Simulation summary

[MACE-MPA-0 (machine-learned potential)] In2Al2N3As in P3m1: atomic volume = 16 Å³/atom
[PET-OMAD-S+D3(BJ) (machine-learned potential)] In2SeSH2 in P1, no. 1, superlattice, 1/1 stacking (remark: doubtful: it relaxed to a cell whose proportions differ from the given one's by over 8%): atomic volume = 21 Å³/atom
[BLYP] MgIrRuCoC in Pmmm, 1 + 1 superlattice: atomic volume = 13 Å³/atom
[MS0] A15 Cr3Rh: atomic volume = 12 Å³/atom
[r²SCAN] intermetallic MgCo2Zn3Sn2 in P3m1, no. 156: atomic volume = 16 Å³/atom
[r²SCAN] TaTiCo2Pt2Al2 in P2/m, no. 10, superlattice, 2/2 stacking: atomic volume = 14 Å³/atom
[DFT-LDA] intermetallic NiPtAl4 in P4/mmm, no. 123, superlattice, 1/1 stacking: atomic volume = 16 Å³/atom
[r²SCAN] Co2AlGaGe2 in P21/c, 2 + 2 superlattice: atomic volume = 14 Å³/atom
[GGA-PBEsol] Sr2RuNbO6 in Fm-3m: atomic volume = 12 Å³/atom
[r²SCAN] cubic antiperovskite Ca3GeO: atomic volume = 21 Å³/atom [expt.: volume = 21.14 Å³/atom (diffraction)]
[PET-OMAD-S (machine-learned potential)] calcium gold nitride Ca2AuN in Cmcm, no. 63: atomic volume = 19 Å³/atom [expt.: volume = 19.89 Å³/atom (diffraction)]
[r²SCAN] intermetallic Mn2CoAl in F-43m, no. 216: atomic volume = 13 Å³/atom
[SevenNet-0 (machine-learned potential)] lead tin oxide Pb3SnO in Pm-3m, no. 221: atomic volume = 27 Å³/atom
[GFN1-xTB (tight binding)] zinc-blende boron phosphide: atomic volume = 12 Å³/atom [expt.: volume = 11.68 Å³/atom (diffraction)]
[PET-OMat-S (machine-learned potential)] Ti3TlN in Pm-3m: atomic volume = 15 Å³/atom
[r²SCAN] cobalt zirconium titanium silicide Co4ZrTiSi4 in P4/mmm, no. 123, superlattice, 1/1 stacking: atomic volume = 13 Å³/atom